First-principles data

monoclinic Sn5Ge8C (space group Cm, monoclinic), neutral Ge vacancy (V_Ge) (site 3 of 8), 42-atom cell by HSE => calculated E_LUMO − E_HOMO 0.000 eV
hexagonal SnZr4C2Sb (space group P-6m2, hexagonal), neutral Zr vacancy (V_Zr) (site 2 of 2), 32-atom cell by r²SCAN+SOC => electronic density of states near the Fermi level (within about 0.4 eV) 0.408 states/eV per atom
CaNb3O8 (space group Cm), neutral Nb vacancy (site 2 of 3), 36-atom cell by GGA-PBEsol => electronic density of states near the Fermi level (within about 0.4 eV) 0.000 states/eV per atom
TiBr2, free-standing 2D crystal by HISS => calculated largest spacing between adjacent energy levels near the Fermi level 0.703 eV, calculated E_LUMO − E_HOMO 0.703 eV
Mg3AuN (space group Pm-3m), Se substituting for N, 1 in 8 by SevenNet-0 (machine-learned potential) => ΔE_sub 0.77 eV
LaAuZn2In (space group I-4m2), (100) surface, 4.4 Å film by GGA-PBEsol => E_vac − EF 3.96 eV
tetragonal V5Se4 (space group I4/m, tetragonal), Ru substitutional on vanadium (Ru_V) (12-fold site), 1 in 15 by GGA-PBEsol => lattice constant a 9.204 angstrom, lattice parameter c 3.267 angstrom, ⟨d⟩ from the doped site to its 12 NNs 2.675 angstrom, volume change per atom 0.287 %
orthorhombic Ga2IrLa5 (space group Pbam, orthorhombic), (100)-oriented surface, 19.8 Å film by HSE12s => electronic density of states near the Fermi level (within about 0.2 eV) 0.831 states/eV per atom
monoclinic SnSSe (space group P2/m, monoclinic), free-standing 2D crystal, 1 layer by HSE06+D3 => average nearest-neighbor distance 2.607 angstrom, thickness d from the bottommost to the topmost atom 3.206 angstrom, lattice constant a 3.732 angstrom, b 12.90 angstrom
cubic FeCo2Si (space group Fm-3m, cubic) by HSE => electronic density of states near the Fermi level (within about 0.4 eV) 0.111 states/eV per atom, spin polarization near the Fermi level 99.94 %, maximum atom-resolved spin moment 3.217 Bohr magnetons; vs measured: ordered moment 2.6 μB (L2_1 full Heusler, for Fe, 300 K, XMCD at L2)
PdF4 (space group Fdd2), (100) surface, 11.5 Å film by GGA-PBEsol => IP 8.68 eV
tetragonal Ca2RbKAs2 (space group P4mm, tetragonal) by HSE => onset of the high-absorption region (α ≥ 10/μm) 2.859 eV, R(589 nm) 20.65 %, optical constant n at 589 nm 2.666, extinction coefficient at 589 nm 0.003, optical constant n at 193 nm 1.080, extinction coefficient at 193 nm 1.367